DFT results

Crystal  Space group  System  experiment  Functional  Remark  Result
Ca2 Cu4 Ga3 Mg1  C222, no. 21  Au_Cu (site 2 of 3), site fraction 1/12  -  r2SCAN+SOC  -  density of states within about 0.4 eV of the Fermi energy 0.441 states/eV per atom
In8 Sn3  C2/m, no. 12  -  -  DFT-r2SCAN  -  closest atom–atom distance 3.268 Å
Cr4 Ge1 Si1 W2  P4/mmm, no. 123  -  -  DFT-PBEsol  -  magnetization M 0.34 μB per atom
Mg1 O4 V2  Imma, no. 74  -  Mg1 O4 V2 (tetragonally distorted spinel, I-4m2): ordered moment = 0.47 μB (for V, neutron diffraction)  optB86b-vdW  -  density of states within about 0.4 eV of the Fermi energy 0.447 states/eV per atom; spin polarisation in the vicinity of the Fermi level 86.58 %; largest local spin magnetic moment μ_spin 2.015 μB
Ba2 Ca1 S4 Sr1  P2/m, no. 10  -  -  r2SCAN-L  doubtful  electron effective mass 0.47 m0
Al1 In1 Pd2  -  slab model of the (110) surface, ~9 Å thick, outermost Al replaced by Hf  -  WC  -  WF 4.18 eV
half-Heusler MgCuSb  -  neutral Cu_i, 24-site supercell  -  DFT-PBEsol  -  density of states within about 0.4 eV of the Fermi energy 0.185 states/eV per atom
Mn1 Sb2 Yb1  P4/nmm, no. 129  Fe_Mn, site fraction 1/8  -  DFT-r2SCAN  -  cell parameter a 4.306 Å; cell parameter along the c axis 10.60 Å; mean distance between the dopant and its 12 nearest neighbours 3.110 Å; atomic volume change ΔΩ/Ω0 -0.761 %
Ba3 N3 Ru1  P6_3/m, no. 176  (0001) face, 5.5 Å slab  -  r2SCAN+SOC  -  density of states within about 0.2 eV of the Fermi energy 1.212 states/eV per atom
Ca1 Pt5 Sb1  P-1, no. 2  neutral V_Ca (18-fold site), 42-atom simulation cell, with respect to the elemental phases  -  DFT-r2SCAN  -  defect formation energy 4.32 eV
H4 Pd1 Rb2  P4_2/mnm, no. 136  (100) face, 14.5 Å slab  -  DFT-HSE06  -  z_max − z_min of the slab's atomic positions 13.69 Å; closest atom–atom distance 1.634 Å
C1 Mn3 Zn1  Pm-3m, no. 221  P_C, 25% P-doped  -  DFT-r2SCAN  -  density of states within about 0.4 eV of the Fermi energy 0.569 states/eV per atom; spin polarisation in the vicinity of the Fermi level -6.11 %; net spin magnetic moment per cell 35.57 μB; largest local spin magnetic moment μ_spin 3.191 μB
Sc3Si2  P4/mbm  neutral Sc vacancy (4-fold site), 30-atom cell, Sc-rich  -  DFT-r2SCAN  -  defect formation energy 2.52 eV
Co1 Pd2  C2/m, no. 12  (100) face, 9.7 Å slab  -  PET-OMat-S (machine-learned potential)  -  E_surf 1.83 J/m^2
Au1 Pd8 Sn6  R-3, no. 148  -  -  PET-OMat-S (machine-learned potential)  -  incompressibility 99 GPa
Co1 Ni4 Pt5  P4/mmm, no. 123  -  -  AM05  -  magnetization M 0.64 μB per atom
Ba2 Cu1 O6 W1  I4/mmm, no. 139  neutral V_O (5-fold site), 30-site supercell  -  r2SCAN+D3(BJ)-ATM  -  net spin magnetic moment per cell 1 μB; largest local spin magnetic moment μ_spin 0.386 μB
Ge2 Ir1 Ni1  Pmc2_1, no. 26  neutral V_Ge (next to 2 Ge, 4 Ir and 2 Ni), 32-atom simulation cell, with respect to the elemental phases  -  DFT-r2SCAN  -  defect formation energy 2.80 eV
Au1 In1 Te3 Zr1  Cmcm, no. 63  (010) face, 7.5 Å slab  -  DFT-r2SCAN  -  E_surf 0.10 J/m^2
La4SnAsS2  P2/m  P substituting for As, 1 in 4  -  r2SCAN+SOC  -  density of states within about 0.4 eV of the Fermi energy 0.329 states/eV per atom
Mg3 Ru1 Sc4  P4/mmm, no. 123  neutral H_i, 32-site supercell  -  DFT-PBEsol  -  density of states within about 0.4 eV of the Fermi energy 0.830 states/eV per atom
Al1 Co1 Hf1  P-62m, no. 189  -  -  SCAN+rVV10  -  density of states within about 0.2 eV of the Fermi energy 0.694 states/eV per atom
β-AgAlO2  -  B_Al, site fraction 1/8  -  vdW-DF-cx  doubtful: it includes the strain energy of another functional's geometry  substitution energy 1.43 eV
MnNiCu2  I-4m2  (100) surface, 5.4 Å film  -  PET-OMat-S (machine-learned potential)  -  E_surf 1.86 J/m^2
Al2 Te5  C2/m, no. 12  two-dimensional crystal, 3 monolayers  -  HISS+SOC  -  calculated lowest direct bandgap 1.864 eV
Mg3 N2  Ia-3, no. 206  Ni_Mg, site fraction 1/24  -  DFT-HSE06  -  substitution energy 1.71 eV
L12 Ag3In  -  Bi_Ag, site fraction 1/24  -  DFT-r2SCAN  doubtful  substitution energy 0.83 eV
Pt2 Si2 Zn1  C2/m, no. 12  -  -  SOGGA11  -  density of states within about 0.4 eV of the Fermi energy 0.270 states/eV per atom
B1 HfC  -  Ag_Hf, site fraction 1/16  -  DFT-PBEsol  -  substitution energy 7.25 eV
Cr3 Mg1 S8 V1  R3m, no. 160  -  -  HSEsol  -  calculated width of the largest electronic gap close to EF 0.909 eV; calculated gap between the highest occupied and lowest unoccupied levels 0.909 eV; largest local spin magnetic moment μ_spin 3.016 μB
F4 Pd1  Fdd2, no. 43  (100) face, 6.9 Å slab  -  DFT-r2SCAN  doubtful: so small a gap may close between the k-points  calculated energy band gap 0.04 eV
Ag3 Pt2  P4_2/m, no. 84  -  -  r2SCAN+SOC  -  calculated energy band gap 0.00 eV